Q: What does DFT (r2SCAN) give for rhombohedral Gd$_{6}$TcO$_{12}$ [R$\bar{3}$, No. 148]?
A: The mean atomic volume is 14.0 Å³/atom.

Q: What does r²SCAN+rVV10 give for monoclinic Rb$_{2}$PbSn$_{2}$S$_{4}$ [C2/m, No. 12]?
A: The mean atomic volume is 29.3 Å³/atom.

Q: What does DFT (r2SCAN) give for Zn2SnTa2O8 [C2/c]?
A: The mean atomic volume is 12.6 Å³/atom.

Q: What does DFT (r2SCAN) give for monoclinic Cd$_{2}$OBrF [C2/m, No. 12]?
A: The mean atomic volume is 18.4 Å³/atom.

Task: estimate the DFT (r2SCAN) result for tetragonal Sc$_{4}$ZrPd$_{5}$ [P4/mmm, No. 123].
Answer: mean atomic volume 18.0 Å³/atom

Q: What does DFT (r2SCAN) give for Ca8Ag2Sn [C2/m]?
A: The mean atomic volume is 33.0 Å³/atom.

Q: What does DFT (r2SCAN) give for orthorhombic Mn$_{3}$AlB$_{4}$ [Pmmm, No. 47]?
A: The mean atomic volume is 8.9 Å³/atom.

Q: What does DFT (r2SCAN) give for CaIrGa3Al [Pmma]?
A: The mean atomic volume is 18.2 Å³/atom.

Task: estimate the r²SCAN+rVV10 result for RbK₂YCl₆ [R3, rhombohedral].
Answer: mean atomic volume 33.2 Å³/atom

Q: What does DFT (r2SCAN) give for tetragonal BaCo$_{2}$Ge$_{2}$ [I4/mmm, No. 139]?
A: The mean atomic volume is 20.2 Å³/atom.

Task: estimate the DFT (r2SCAN) result for hexagonal CaCo$_{2}$Ga [P6$_{3}$/mmc, No. 194].
Answer: mean atomic volume 18.8 Å³/atom

Q: What does r²SCAN+U+rVV10 give for monoclinic Li$_{2}$Mn(SO$_{4}$)$_{2}$·2H$_{2}$O [P2$_{1}$/c, No. 14]?
A: The mean atomic volume is 9.9 Å³/atom.

Q: What does DFT (r2SCAN) give for HfZr3CN3 [Pm-3m]?
A: The mean atomic volume is 12.2 Å³/atom.

Q: What does DFT (r2SCAN) give for ZrPt2 [Pnma]?
A: The mean atomic volume is 17.1 Å³/atom.

Task: estimate the DFT (r2SCAN) result for rhombohedral RuPd$_{2}$Pt$_{2}$ [R$\bar{3}$m, No. 166].
Answer: mean atomic volume 14.8 Å³/atom

Task: estimate the DFT (r2SCAN) result for hexagonal Pd$_{2}$ZrSb [P6$_{3}$/mmc, No. 194].
Answer: mean atomic volume 18.7 Å³/atom

Task: estimate the r²SCAN+rVV10 result for orthorhombic Cs$_{2}$MnAlTe$_{4}$ [Fddd, No. 70].
Answer: mean atomic volume 38.5 Å³/atom

Q: What does r²SCAN+rVV10 give for cubic Zr$_{6}$OsCl$_{15}$ [Im$\bar{3}$m, No. 229]?
A: The mean atomic volume is 24.9 Å³/atom.

Q: What does r²SCAN+U give for Ba2CuPuO6 [I4/m]?
A: The mean atomic volume is 14.5 Å³/atom.

Task: estimate the DFT (r2SCAN) result for orthorhombic Hf$_{6}$MoFe$_{5}$ [Cmmm, No. 65].
Answer: mean atomic volume 16.0 Å³/atom

Task: estimate the r²SCAN+U result for BaLaCrTiO6 [Pmma].
Answer: mean atomic volume 12.2 Å³/atom

Q: What does DFT (r2SCAN) give for triclinic AgBi$_{6}$O$_{4}$(PO$_{4}$)$_{4}$ [P$\bar{1}$, No. 2]?
A: The mean atomic volume is 13.6 Å³/atom.

Task: estimate the DFT (r2SCAN) result for tetragonal Ti$_{8}$CoAu$_{3}$ [P4/mmm, No. 123].
Answer: mean atomic volume 16.3 Å³/atom

Q: What does DFT (r2SCAN) give for Ce6Mg23Sb [Fm-3m]?
A: The mean atomic volume is 26.1 Å³/atom.
When it is measured, the volume is 26.08 Å³/atom (298 K, diffraction).